Computed values

[B3LYP] GaN (space group P-6m2): theoretical smallest direct gap = 3.196 eV; vs expt.: GaN (2H, P63mc): band gap 3.4 eV
[HSE06@PBE] ordered In0.5Al0.5BP2 (space group Amm2), [001] axis strained uniaxially by +1% (remark: doubtful: the step to a band edge, which was taken from another method's bands, may not hold here): theoretical smallest direct gap = 1.137 eV
[r2SCAN] VInC2 (space group P63mc): theoretical smallest direct gap = 1.467 eV
[HSEsol] AlBNAs (space group P-6m2), under 0.5 GPa: theoretical smallest direct gap = 0.305 eV
[PBE] GaBP2 (space group P-4m2): theoretical smallest direct gap = 0.762 eV
[HSE06@PBE] Sn3S4Se2 (space group Cm), -1.5% isotropic strain within the (001) plane: theoretical smallest direct gap = 1.664 eV
[HSE06] GaCa6N5 (space group P63/mcm): theoretical smallest direct gap = 1.809 eV
[HSE06] Hf3Si3N8 (space group P-6): theoretical smallest direct gap = 3.451 eV
[LDA] ordered Na0.5Li0.5Cl0.5Br0.5 (space group R3m), under 0.5 GPa: theoretical smallest direct gap = 4.577 eV
[LDA] GaIn2P3 (space group Imm2), [001] axis strained uniaxially by -2.4%: theoretical smallest direct gap = 0.679 eV
[PBE0@PBE] Re3S4Cl (space group P-1), -1.5% isotropic strain within the (001) plane: theoretical smallest direct gap = 2.542 eV
[HSE06] PbCs2O3 (space group Cmcm): theoretical smallest direct gap = 2.948 eV
[PBE0@PBE] Au4Li12SO11 (space group Amm2), +1.5% [010] uniaxial strain, lateral dimensions fixed: theoretical smallest direct gap = 3.677 eV
[PBE] V2ZnO6 (space group C2), [001] axis strained uniaxially by +1%: theoretical smallest direct gap = 2.574 eV; vs expt.: unstrained V2ZnO6 (C2/m): smallest direct gap 2.6 eV (powder, diffuse reflectance)
[GW (G₀W₀@PBE)] AlBN2 (space group R3m): theoretical smallest direct gap = 5.526 eV
[GW (G₀W₀@PBE)] GaLiS2 (space group P-3m1), -1.5% isotropic strain within the (0001) plane: theoretical smallest direct gap = 3.111 eV; vs expt.: unstrained GaLiS2 (Pna21): band gap 3.93 eV (300 K, optical absorption)
[PBE0] ordered Zr0.75Hf0.25O2 (space group P-43m): theoretical smallest direct gap = 6.660 eV
[r2SCAN] ordered Ge0.25Si0.75 (space group Pmma): theoretical smallest direct gap = 0.828 eV
[PBE0] Cs3Cl2Br (space group Immm): theoretical smallest direct gap = 6.379 eV
[PBE] ordered Ge1.5Si1.5N4 (space group P-6), -1.5% isotropic strain within the (0001) plane: theoretical smallest direct gap = 3.398 eV
[LDA] Ti2ZrBa3O9 (space group Amm2), +2% isotropic strain within the (001) plane: theoretical smallest direct gap = 2.261 eV
[HSE06@PBE] cubic perovskite BiAlO3 (space group Pm-3m), at 2 GPa: theoretical smallest direct gap = 3.048 eV
[HSE06@PBE] ordered Zr0.5Hf0.5O2 (space group P-4m2), -2% isotropic strain within the (001) plane: theoretical smallest direct gap = 6.476 eV
[GW (G₀W₀@PBE)] ScSb3Se2Te4 (space group Pm): theoretical smallest direct gap = 0.898 eV
[LDA] SnGeSb4Te8, sheet, +2% biaxial strain in its plane: theoretical smallest direct gap = 0.701 eV
[PBE0@PBE] wurtzite LiF (space group P63mc), -1% isotropic strain within the (0001) plane: theoretical smallest direct gap = 10.73 eV; vs expt.: unstrained LiF (rock-salt, Fm-3m): band gap 14.0 eV (approximate)
[r2SCAN+D3(BJ)] Sb2S3 (space group C2/m): theoretical smallest direct gap = 1.424 eV; vs expt.: Sb2S3 (Pnma): smallest direct gap 1.72 eV (single crystal, direct, optical absorption)
[LDA] Sn2SrPbO6 (space group P4/mmm): theoretical smallest direct gap = 2.633 eV
[PBE] cubic ZrPbO3 (space group Pm-3m): theoretical smallest direct gap = 2.404 eV
[HSE06] GeBi2Te4, sheet: theoretical smallest direct gap = 1.523 eV
[HSE06] PbCsClI2 (space group Pmmm): theoretical smallest direct gap = 3.141 eV
[GLLB-SC] H4SnN2F2 (space group C2/m), shear strain of +0.75% between the [001] and [010] directions: theoretical smallest direct gap = 5.439 eV